Computed values

| Formula | Symmetry | Case | Functional | Result | observed |
|---|---|---|---|---|---|
| zirconium molybdate (ZrMo₂O₈) | P3̄m1, trigonal | - | PBE+D3(BJ) | mean atomic volume 16.1 Å³ per atom | ZrMo2O8 (C2/c): volume = 13.00 Å³/atom (diffraction) |
| Ir₃NiGeSi₃ | Pm, monoclinic | - | DFT-r2SCAN | mean atomic volume 14.1 Å³ per atom | - |
| platinum palladium nickel silicide (PtPd₂Ni₅Si₈) | Pm, monoclinic | -4.5% biaxial strain in the (100) plane, other dimensions held | DFT-PBEsol | mean density of states in a window of roughly ±0.4 eV centred on E_F 0.253 states/eV per atom; energy relative to the unstrained structure 76.40 meV/atom; average of the two in-plane principal stresses (tension taken as positive) -23.42 GPa | - |
| Cd2PI | R3m | +3% uniaxial strain along [1-100] | PET-OMat-S (machine-learned potential) | mean atomic volume 34.2 Å³ per atom | - |
| NaPF6 | R-3 | - | DFT (LDA) | calculated minimum vertical band gap 7.663 eV | - |
| monoclinic NaOH | P21/m | +2% biaxial strain in the (001) plane | PBE+D4 | mean electronic dielectric constant ε_∞ 2.396; polarization-averaged long-wavelength refractive index 1.548 | unstrained NaOH (orthorhombic, Cmcm): refractive index = 1.47 (at 589 nm, middle principal value) |
| Sn5Si3 | Cm | - | PET-MAD-S 1.6 (machine-learned potential) | mean atomic volume 29.3 Å³ per atom | - |
| lead gallium oxide (PbGa₂O₄) | Ama2, orthorhombic | - | PBE0@PBE | calculated E_g 5.49 eV | - |
| LaYGa2O6 | Fm-3m | - | MACE-MPA-0 (machine-learned potential) | compression modulus 189 GPa | - |
| potassium antimonide (K₃Sb) | P6₃/mmc, hexagonal | - | PBEsol0 | calculated E_g 1.64 eV | band gap = 1.1 eV (α) |
| tantalum niobium carbide (TaNbC) | P2/m, monoclinic | - | PET-OMat-S (machine-learned potential) | shear modulus (VRH average) 100.2 GPa; Young's modulus E in the Hill approximation 261.2 GPa; ν_H 0.303; isotropic aggregate V_P 5.624 km/s; S-wave velocity of the polycrystalline material 2.992 km/s; θ_D^el 411.7 K | - |
| ilmenite nickel(II) titanate | - | +1.2% uniaxial strain along [1-100] | PBE+U | total magnetic moment per atom 0.40 μB/atom | unstrained NiTiO3 (R-3): saturation moment per atom = 0.446 μB (in a saturating field, 1.5 K, pulsed-field magnetisation) |
| α-manganese(II) sulfate | - | spins ferromagnetic | AM05 | total magnetic moment per atom 0.83 μB/atom | - |
| lead zinc nitride (PbZn₂N₂) | P3̄m1, trigonal | - | DFT-PBE | mean atomic volume 14.3 Å³ per atom | - |
| Cs₂Al₂SO₃ | R3̄m, rhombohedral | +1.5% biaxial strain in the (0001) plane | DFT-PBE | lattice strain Δd/d_0 of the (0001) planes -0.814 % | - |
| γ-InSe | R3m | - | TASK | calculated minimum vertical band gap 1.350 eV | smallest direct gap = 1.35 eV (rhombohedral) |
| Ti4ZnGeC2 | P-6m2 | - | DFT (LDA) | mean density of states in a window of roughly ±0.2 eV centred on E_F 0.502 states/eV per atom | - |
| ordered In₀.₅Sc₀.₅N | P4̄m2, tetragonal | - | LAK | hole conductivity effective mass (directional harmonic mean) 1.171 m₀ | - |
| FePtNi₂ intermetallic | Cmmm, orthorhombic | - | DFT-PBEsol | a-axis lattice constant 5.122 angstrom; length of lattice vector b 7.164 angstrom; cell length c 2.616 angstrom; density 12.74 g/cm3; nearest-neighbor distance averaged over all atoms 2.561 angstrom | - |
| Ge2SiN4 | Fd-3m | - | DFT-PBEsol | mean atomic volume 9.4 Å³ per atom | - |
| BiSb₃Te₆ | R3m, rhombohedral | +0.5% biaxial strain in the (0001) plane | SevenNet-0+D3(BJ) (machine-learned potential) | mean atomic volume 32.0 Å³ per atom | - |
| scandium aluminum nitride (Sc₅AlN₆) | C2/m, monoclinic | -0.8% biaxial strain in the (001) plane | DFT-PBE | a-axis lattice constant 16.18 angstrom; length of lattice vector b 3.119 angstrom; cell length c 5.479 angstrom; density 4.263 g/cm3; nearest-neighbor distance averaged over all atoms 2.186 angstrom; shortest bond length from Sc to its first coordination sphere 2.194 angstrom | - |
| ordered In₀.₅Ga₀.₅P | P3m1, trigonal | +1.8% shear strain between [1-100] and [11-20] | PBE0@PBE | calculated minimum vertical band gap 2.074 eV | unstrained In0.5Ga0.5P (alloy, F-43m): band gap = 1.9 eV (298 K, direct, random alloy (disordered Ga/In)) |
| lutetium gold germanide (LuAuGe) | P6₃mc, hexagonal | +0.5% uniaxial strain along [0001] | MACE-MPA-0 (machine-learned potential) | mean atomic volume 20.3 Å³ per atom | unstrained LuAuGe (P63mc): volume = 19.68 Å³/atom (diffraction) |